crystal; symmetry; method; calculated energy band gap [eV]; experiment
monoclinic zinc molybdenum oxide (Zn15MoO16); Cm, no. 8; HSE06 hybrid DFT; 0.00; -
hexagonal titanium lead carbide (Ti2PbC); P6_3/mmc, no. 194; r2SCAN+rVV10; 0.00; -
triclinic sodium chromium oxide (Na2Cr2O7); P-1, no. 2; r2SCAN meta-GGA; 2.82; -
orthorhombic silver zinc indium selenide (AgZnInSe3); C222_1, no. 20; HSE06 hybrid DFT; 1.24; -
monoclinic CuBSeS; Cc, no. 9; HSE06 hybrid DFT; 2.37; -
Li5PtZn2; Pbam; r2SCAN meta-GGA; 0.00; -
orthorhombic barium neptunium oxide (BaNpO4); Pbcm, no. 57; HSE06 hybrid DFT; 3.87; -
tetragonal rubidium hafnium selenide (Rb4HfSe4); P4_2/nmc, no. 137; r2SCAN+rVV10; 3.12; -
monoclinic calcium tungsten oxide (Ca7W4O19); C2/m, no. 12; HSE06 hybrid DFT; 4.11; -
monoclinic barium bismuth oxide (BaBi2O4); C2/m, no. 12; HSE06 hybrid DFT; 3.72; -
tetragonal LiPd4Au4 intermetallic; I4/mmm, no. 139; r2SCAN meta-GGA; 0.00; -
Na3Sr3GaAs4; P63mc; DD-r2SCANH with spin-orbit coupling; 1.32; -
Sr5Al6O14; Cmc21; HSE06 hybrid DFT; 5.72; -
gallium antimonide (GaSb); -; HSEsol; 0.89; band gap = 0.7 eV (zincblende, 300 K)
orthorhombic titanium tin oxide (TiSn2O6); Cmmm, no. 65; HSE06 hybrid DFT; 3.33; -
rhombohedral mercury zinc oxide (HgZnO2); R-3m, no. 166; HSE06 hybrid DFT; 2.23; -
monoclinic silver bismuth selenide (Ag3BiSe4); Cm, no. 8; r2SCAN+rVV10; 0.00; -
HfSn2F8; C2/m; r2SCAN+rVV10; 4.35; -
orthorhombic strontium tantalum oxide (Sr2Ta2O7); Cmc2_1, no. 36; r2SCAN+rVV10; 3.57; Sr2Ta2O7 (Cmcm): band gap = 4.5 eV
hexagonal Cs3Te2S; P-62m, no. 189; HSE06 hybrid DFT; 1.37; -
rhombohedral sodium niobium oxide (NaNbO3); R3c, no. 161; G0W0 with spin-orbit coupling; 4.60; NaNbO3 (Pbcm): band gap = 3.28 eV (approximate)
1T-HfSe2; -; HSE06 hybrid DFT; 1.01; band gap = 1.13 eV (n-type)
Ag2SiTe2S; Cmc21; HSE06 hybrid DFT; 1.26; -
orthorhombic potassium silver zirconium sulfide (KAgZrS3); Cmcm, no. 63; r2SCAN meta-GGA; 1.13; -